Calculated properties

When Nb4S3Se5 (P3m1, No. 156) (uniaxial [1-100] strain of +2.4%, laterally clamped) is calculated with rVV10, the density of states within about 0.4 eV of the Fermi level is 0.754 states/eV per atom, the energy relative to the unstrained cell is 5.630 meV/atom and the uniaxial stress, positive in tension is 3.210 GPa.
When AsCuGa2S2 (I-4m2, No. 119) (uniaxial [100] strain of +2%, laterally clamped) is calculated with PET-MAD-S 1.6+D3(BJ) (machine-learned potential), the lowest optical phonon at the zone centre (negative if imaginary) is 71.81 cm⁻¹.
We ran PBEsol on Bi2Mg6N (Fm-3m, No. 225) and found that its volume is 20.3 Å³ per atom.
When CFe3Pd (Pm-3m, No. 221) is calculated with LDA, the net magnetic moment is 1.26 μB per atom.
When AsF6Li (C2/m, No. 12) is calculated with TASK (remark: doubtful), the hole mass (harmonic mean over directions) is 4.049 m_e.
When Ba2As2O7 (Imma) is calculated with SevenNet-l3i5 (machine-learned potential), the bulk modulus is 123 GPa.
Measurements on GeSe2O6 (P21/c) find a band gap of 5.27 eV (powder, optical diffuse reflectance). When GeSe2O6 (P21/c) is calculated with LDA, the theoretical band gap is 3.97 eV.
We ran PBEsol on SrSnSe2 (Cm) (remark: doubtful: the gap is so narrow that the bands may be inverted) and found that its hole mass (harmonic mean over directions) is 0.128 m_e.